Computed values

[HSE06] Rb₂HfCl₆, thin film exposing the (101̄1) face, ~12 Å slab cut parallel to {111} of the cubic parent structure, with Tl occupying the outermost Rb sites: ionization energy = 8.22 eV
[HSE06] RbIO₂F₂ (100) surface (Pca2₁), 12.7 Å thick layer: ionization energy = 7.07 eV
[MS2] FeCuGe₄ (Fmmm): density of electronic states g(E) within roughly 0.4 eV on either side of the Fermi level = 0.373 states/eV per atom
[HSE06] Rh3S8 (R-3): density of electronic states g(E) within roughly 0.4 eV on either side of the Fermi level = 0.246 states/eV per atom
[r²SCAN+D3(BJ)-ATM] SrZnSn2 (P21/m), (110) surface, 9.8 Å film (remark: doubtful: the cells may differ in a second way, such as a distortion that only some of them made, so their differences needn't come from the stated change): electron work function = 3.63 eV
[HSE06] Ag₇Al₃ (001) surface (P1̄), 14.0 Å thick layer: theoretical energy band gap = 0.00 eV
[PBEsol+DMFT] MoVS₃Te (P6̄m2): maximum long-time d-shell magnetic moment in the paramagnetic phase = 0.549 μB, max. d-shell μ_inst = 1.832 μB
[HSE12s] Y₈Ge₅Te (I4̄): density of electronic states g(E) within roughly 0.4 eV on either side of the Fermi level = 0.635 states/eV per atom
[r²SCAN] Rh5CoAl4, (110) film, about 8 Å thick: electron work function = 4.80 eV
[r²SCAN] rock-salt ThN: volume per atom = 17.3 Å³ per atom [experiment: volume = 17.07 Å³/atom (diffraction)]
[HSE06] Al₃PSb₂ (P3m1), neutral Sb vacancy (V_{Sb}) (site 2 of 4), supercell size: 36 atoms, reference: pure elements (remark: doubtful: it includes the strain energy of another functional's geometry): energy of formation = 3.73 eV
[WC] Ag9Cu (P2/m): density of electronic states g(E) within roughly 0.4 eV on either side of the Fermi level = 0.259 states/eV per atom
[rev-vdW-DF2] YSc₂AlN₄ (C2/m), neutral Sc vacancy (V_{Sc}), supercell of 32 atoms (remark: doubtful: the moment doesn't fit the electron count, so bands are partly filled on this k-mesh): net spin magnetic moment per cell = 1.643 μB, maximum local spin moment = 0.337 μB
[LDA] CrGa₃ (P4₂/mnm), neutral Cr vacancy (V_{Cr}), supercell size: 32 atoms, chemical potential limit: Ga-rich (remark: doubtful: it includes the strain energy of another functional's geometry): energy of formation = 1.67 eV
[HSE06] ordered In₀.₁₂₅Ga₀.₇₅Al₀.₁₂₅N (F4̄3m), neutral Ga vacancy (V_{Ga}), supercell of 32 atoms: theoretical largest eigenvalue gap in the neighborhood of the Fermi level = 0.760 eV, theoretical E_LUMO − E_HOMO = 0.746 eV, net spin magnetic moment per cell = 1 μB, maximum local spin moment = 0.545 μB
[r²SCAN+SOC] Ta₃Al₂C (001) surface (P4₁32), 3.5 Å thick layer: surface energy per unit area = 3.02 J/m²
[PET-OMat-S (machine-learned potential)] LaIrGa₃ (I4mm) (remark: without LO-TO splitting): highest phonon wavenumber at q = 0 (without LO–TO splitting) = 228 cm^-1
[r²SCAN] MgTiNi (P4/nmm), (100) surface, 4.5 Å film: theoretical energy band gap = 0.00 eV
[PBEsol] In₂GaAs₂Sb (100) surface (I4̄m2), 8.6 Å thick layer: surface energy per unit area = 0.49 J/m²
[r²SCAN] ordered Ag₃PTe₃.₅S₀.₅ (Pm): mixing enthalpy with respect to Pmn21 Ag₃PS₄ and Pmn21 Ag₃PTe₄ = 9.185 meV per atom
[TASK] SnZrO₃ (R3̄), two-dimensional (2D) nanosheet, thickness of 3 layers: electron affinity = 1.93 eV
[HSE06] ZrNi₅Si (P4/mmm), neutral native Si interstitial (Siᵢ), supercell size: 28 atoms, reference: pure elements (remark: doubtful: it includes the strain energy of another functional's geometry): energy of formation = -0.38 eV
[PBEsol+D3(BJ)] SrAg₂GaGe (100) surface (I4mm), 6.7 Å thick layer (remark: doubtful: it includes the strain energy of another functional's geometry): surface energy per unit area = 1.38 J/m²
[LDA] Pd₃AsSe (100) surface (C2/m), 15.3 Å thick layer: density of electronic states g(E) within roughly 0.2 eV on either side of the Fermi level = 0.525 states/eV per atom